First-principles data

compound  space group  system  method  remark  result  lab value
BaSr<sub>3</sub>Mg<sub>2</sub>As<sub>4</sub>  Cm  +1.5% uniaxial strain along [001], other dimensions held  r²SCAN  without LO-TO splitting  highest-frequency Γ mode without LO–TO splitting 273 cm^-1  -
In<sub>5</sub>As<sub>3</sub>Sb<sub>2</sub>  Imm2  -  HISS+SOC  -  calculated minimum direct energy gap 0.152 eV  InAs0.6Sb0.4 (random alloy without CuPt ordering, F-43m): band gap 0.12 eV (film, 13 K, photoluminescence)
chalcopyrite-type ZnSnP<sub>2</sub>  -  -  LDA  -  lowest optical phonon frequency at Γ (imaginary shown as negative) 83.02 cm^-1  -
Hf<sub>2</sub>B<sub>3</sub>C  Imm2  -  r2SCAN+SOC  -  average volume per atom 10 Å^3/atom  -